Calculated properties

[r2SCAN+D3(BJ)] hexagonal gallium monotelluride: cell parameter a = 4.068 Å, lattice parameter c = 16.98 Å, D_calc = 5.386 g/cc, mean nearest-neighbor separation = 2.545 Å, d_min(Te–first shell) = 2.665 Å, d_max from Te to its first coordination shell = 2.665 Å; vs experiment: a = 4.06, c = 16.96 Å (GaS type); GaTe (monoclinic, C2/m): density = 5.44 g/cm³
[HSE06] vacancy-ordered double perovskite Rb2SeBr6 (space group Fm-3m, No. 225), pressure: 8 GPa: cell parameter a = 9.766 Å, D_calc = 5.200 g/cc, mean nearest-neighbor separation = 2.706 Å, d_min(Rb–first shell) = 3.453 Å, d_max from Rb to its first coordination shell = 3.453 Å, change in cell volume = -25.14 %
[r2SCAN] TiNb4 (space group C2/m, No. 12): cell parameter a = 13.84 Å, b-axis lattice constant = 4.618 Å, lattice parameter c = 2.820 Å, D_calc = 7.820 g/cc, mean nearest-neighbor separation = 2.811 Å, cell angle beta (conventional cell) = 98.71 deg
[PBEsol] Cd3ZnSSe3 (space group P3m1, No. 156): cell parameter a = 4.162 Å, lattice parameter c = 13.80 Å, D_calc = 5.384 g/cc, mean nearest-neighbor separation = 2.537 Å
[HSE06+D3] Bi5SbS4Te5 (space group P3m1, No. 156), under biaxial strain of +1% in the (0001) plane: cell parameter a = 4.234 Å, lattice parameter c = 29.72 Å, D_calc = 6.958 g/cc, mean nearest-neighbor separation = 2.924 Å, d_min(Te–first shell) = 2.965 Å, d_max from Te to its first coordination shell = 3.241 Å
[r2SCAN] InGa2BSb4 (space group R3m, No. 160), pressure: 1 GPa: cell parameter a = 4.231 Å, lattice parameter c = 42.07 Å, D_calc = 5.745 g/cc, mean nearest-neighbor separation = 2.532 Å, d_min(In–first shell) = 2.722 Å, d_max from In to its first coordination shell = 2.791 Å
[PBEsol] Pb4Sn2Se5Te (space group P3m1, No. 156): cell parameter a = 4.314 Å, lattice parameter c = 21.19 Å, D_calc = 7.725 g/cc, mean nearest-neighbor separation = 3.024 Å, d_min(Pb–first shell) = 3.033 Å, d_max from Pb to its first coordination shell = 3.201 Å
[PBEsol] tetrataenite (NiFe): cell parameter a = 2.467 Å, lattice parameter c = 3.534 Å, D_calc = 8.842 g/cc, mean nearest-neighbor separation = 2.467 Å, d_min(Ni–first shell) = 2.467 Å, d_max from Ni to its first coordination shell = 2.483 Å; vs experiment: a = 2.533, c = 3.582 Å (diffraction); NiFe (tetrataenite, P4/mmm): density = 8.275 g/cm³ (calculated from cell)
[r2SCAN] Ta2Ir (space group I4/mmm, No. 139), ε_[001] = +1%, uniaxial: cell parameter a = 2.878 Å, lattice parameter c = 12.23 Å, D_calc = 18.17 g/cc, mean nearest-neighbor separation = 2.792 Å, d_min(Ir–first shell) = 2.792 Å, d_max from Ir to its first coordination shell = 2.878 Å
[r2SCAN] Zn2MoO4 (space group C2/c, No. 15) (remark: doubtful: the cell may not be fully relaxed): cell parameter a = 7.853 Å
[r2SCAN+rVV10] InAl3STe5 (space group Cm, No. 8), pressure: 4.5 GPa: cell parameter a = 19.24 Å, b-axis lattice constant = 4.019 Å, lattice parameter c = 6.915 Å, D_calc = 5.429 g/cc, mean nearest-neighbor separation = 2.525 Å, d_min(In–first shell) = 2.765 Å
[PBEsol] ScMnGe (space group Pnma, No. 62): cell parameter a = 6.653 Å, b-axis lattice constant = 3.737 Å, lattice parameter c = 7.666 Å, D_calc = 6.012 g/cc, mean nearest-neighbor separation = 2.558 Å